HfZr4O (space group C2/c), (71-1)-oriented surface / DFT-r2SCAN / workfunction: 3.34 eV
Cs3MgH5 (space group I4/mcm) / the Bethe-Salpeter equation (on r2SCAN's bands) / lowest singlet exciton binding energy from the Bethe–Salpeter equation: 0.534 eV / splitting between the lowest singlet and the first non-dark singlet: 52 meV
double perovskite Sr2YTaO6 / DFT-HSE06 / calculated Eg (direct): 5.53 eV / calculated band gap in the presence of spin-orbit coupling: 5.46 eV [expt.: optical gap = 4.7 eV (at room temperature, from the onset of optical absorption), band gap = 4.7 eV (powder, diffuse reflectance)]
AgAsO3 (space group R-3), (11-23)-oriented surface / DFT-r2SCAN / ionization potential: 6.47 eV
Hf3C2O (space group C2/m), (10-2)-oriented surface / DFT-r2SCAN / E_surf: 1.88 J m-2
SrSn3S4 (space group R-3m) / HSEsol / formation energy per atom: -0.84 eV/atom
GeV3O9 (space group Cc) / HSE06, on the structure from r2SCAN+U / high-frequency relative permittivity: 4.14
LiRuO2 (space group Pnnm) / DFT-r2SCAN / max. atomic moment: 0.10 μ_B / saturation magnetization: 0.06 T / magnitude of the spin polarisation P at the Fermi energy: 5 %
Pr2O2Te (space group I4/mmm) / DFT-HSE06 / calculated density: 6.73 g/cc / energy above the convex hull of competing phases: -171 meV atom⁻¹
Sb10Te3 (space group R-3m) / DFT-r2SCAN / width of the hyperbolic energy window: 0.00 eV / C*: 2 / perceptual lightness L*: 88 / CIE a*: 0.00 / CIE b*: -2 / solar absorptivity of a planar surface: 31 %
A15 V3Sb / DFT-r2SCAN / rms Fermi velocity: 2.11 10⁵ m/s / intraband plasma frequency for a-axis polarisation: 1.87 eV / b-axis plasma frequency: 1.87 eV / c-axis plasma frequency: 1.87 eV
BaCdAsH (space group P4/nmm) / r2SCAN+rVV10 / average volume per atom: 22.8 Å3/atom
tetragonal TlInTe2 (space group I4/mcm) / r2SCAN+rVV10 with the gap of HSE06, with independent particles / extinction coefficient k of the film at 193 nm: 2.24 / real part of the film's complex refractive index at 193 nm: 1.17
Ti2VO5 (space group Cmcm) / DFT-r2SCAN / shear modulus μ: 72 GPa / E: 193 GPa
BaCuBi (space group P63/mmc) / DFT-PBEsol / formation energy per atom: -0.56 eV/atom
Cr2UO6 (space group P-31m), temperature: 300, grain: 20 / Boltzmann equation in r2SCAN / r2SCAN BTE mode-averaged phonon linewidth normalized by frequency at 300 K: 0.70 % / off-diagonal share of the lattice thermal conductivity at 300 K from r2SCAN Boltzmann transport: 0.97 %
alpha-MnMoO4 (space group C2/m), temperature: 300 / Boltzmann equation in PET-OMat, on a structure that the potential relaxed and DFT didn't (remark: without scattering by spins) / κL along b at 300 K (BTE, MLIP): 1.21 W/(m·K) / c-axis κ_lat at 300 K from Boltzmann transport with a machine-learned force field: 1.39 W/(m·K)
Sr4BiI5 (space group C2/m) / DFT-HSE06 / calculated band gap: 1.98 eV
Al2TeS2 (space group I41md) / DFT-HSE06 / formation energy per atom: -1.01 eV/atom
AgCuZnSiTe4 (space group I-4) / DFT-HSE06 / ω_max(Γ) in HSE06 without LO-TO splitting: 358 cm^-1 / HSE06 integrated intensity of the strongest infrared band: 459 km/mol per formula unit / total IR intensity per unit volume (HSE06): 4.85 km/mol per Å³ / strongest IR line intensity normalized to the sum of all IR intensities, calculated with HSE06: 41 % / HSE06 frequency of the most intense IR mode: 334 cm^-1
antifluorite Mg2Sn (space group Fm-3m) / DFT-r2SCAN / formation energy per atom: -0.26 eV/atom [expt.: formation enthalpy = -76.57 kJ/mol (antifluorite, 300 K)]
Ta4MoFe (space group P4/mmm) / DFT-r2SCAN / shear modulus μ: 85 GPa / E: 225 GPa
Ba5Nb3O13 (space group P63/m) / r2SCAN, with HSE06's ε∞ / highest Γ-point phonon frequency including LO–TO splitting: 838 cm^-1 / Reststrahlen band width (Re ε < 0) within 770–1250 cm⁻¹: 37.4 cm^-1
Ag3SbS4 (space group Pmn21) / DFT-HSE06 / calculated Eg (direct): 1.18 eV
AgZn3GaS5 (space group P1) / DFT-r2SCAN / calculated density: 4.36 g/cc / energy above the convex hull of competing phases: 13 meV atom⁻¹ / atomisation energy per atom: 3.32 eV/atom
two-layer pseudowollastonite (CaSiO3) (space group C2/c) / DFT-HSE06 / total magnetic moment per atom: 0.00 μB/atom
Y2CF2 (space group P-3m1) / DFT-r2SCAN / average volume per atom: 14.7 Å3/atom
Cu3RuO6 (space group R-3) / r2SCAN+DMFT at 600 K / resistivity change with the assumed scattering rate scaled by 0.1: 10 % / κe(600 K) from paramagnetic DMFT: 4.6 W/(m·K) / thermoelectric power factor S²σ of the paramagnetic phase at 600 K from DMFT: 1.6 μW/(cm K²)
KSb3O4Cl2 (space group Amm2) / DFT-HSE06 / calculated Eg (direct): 3.26 eV
Ba6PdPt (space group P-31c) / DFT-r2SCAN (remark: the magnetic order is undecided) / total magnetic moment per atom: 0.08 μB/atom
hexagonal V2N / DFT-r2SCAN / ρ(300 K) for 8 nm × 8 nm wire (r2SCAN, SOC-corrected where applicable): 39.9 micro-ohm cm / electron Drude lifetime τD at T = 300 K from r2SCAN, with spin–orbit correction if any: 10.5 fs / electron-phonon resistivity at 77 K in the Ziman approximation: 3.31 micro-ohm cm / Drude plasma energy at the r2SCAN level, with any correction for the spin-orbit interaction: 3.54 eV / phonon-limited TCR at 300 K (r2SCAN, including any SOC correction): 0.409 % per K / ρ_max/ρ_min over directions (r2SCAN, SOC-corrected where applicable): 1.37
Er2Ti2O5S2 (space group I4/mmm) / DFT-r2SCAN / average volume per atom: 14.6 Å3/atom